Computed values

Calculations on MgTiB$_4$ in P6/mmm with LDA (remark: without LO-TO splitting) yield an ω$_{max}$(Γ) of 907 cm-1.
With r2SCAN, we obtain for Si substituting for Al in IrCuAl2 in Pmmm (under -3% of biaxial strain in the (100) plane, 25% Si) a density of states within about 0.4 eV of the Fermi energy of 0.343 states/eV per atom.
With LAK, we obtain for Ge-site Bi (site 2 of 6) in PbSi$_5$Ge$_6$ in P3m1 (sublattice concentration 1/18) (remark: doubtful: it includes the strain energy of another functional's geometry) a substitutional energy of 1.73 eV.
Calculations on the ordered NbAs$_{0.5}$P$_{0.5}$(010) surface in Pc (14.5-Å-thick slab) with PBE yield an ionisation energy of 4.06 eV.
Calculations on W$_2$MoS$_5$Se in Cm with PET-OMat-S+D3(BJ) (machine-learned potential) yield a shear modulus (VRH average) of 36.45 GPa, a polycrystalline Young's modulus (Hill) of 89.89 GPa and a Hill-averaged Poisson ratio of 0.233.
Calculations on Si$_4$GeC$_3$ in P-43m with PW91 (remark: doubtful) yield a density of states within about 0.4 eV of the Fermi energy of 0.114 states/eV per atom.
With PBEsol, we obtain for Cs-site Sr in CsOs$_2$O$_6$ in I4$_1$/amd (sublattice concentration 1/4) a density of states within about 0.4 eV of the Fermi energy of 0.565 states/eV per atom.
With PBE, we obtain for ordered Si$_{0.5}$Ge$_{0.5}$ in Pm a lattice parameter along the a axis of 6.855 angstrom, a b lattice parameter of 3.962 angstrom and a c of 12.99 angstrom.
Calculations on In$_3$Ga$_2$P$_2$As$_3$ in R3m with r2SCAN (remark: doubtful: the gap is so narrow that the bands may be inverted) yield a m$_h$* (harmonic average over directions) of 0.087 m₀.
With PBE, we obtain for ZnS in R3m a mean atomic volume of 20.3 Å³ per atom. Measurements on ZnS (16-layer polytype, P63mc) find a volume of 19.78 Å³/atom (diffraction).
Calculations on a two-dimensional (2D) nanosheet of WMoSe$_3$Te in C2/m (2 ML) with r2SCAN+D3(BJ) yield an ionisation energy of 4.72 eV.
Calculations on a two-dimensional (2D) nanosheet of γ-InSe in R3m (1 monolayer) with PBE+D3(BJ) yield a conduction band minimum below the vacuum level of 4.36 eV. As measured, InSe (layered, R3m) has an electron affinity of 4.45 eV (few layers).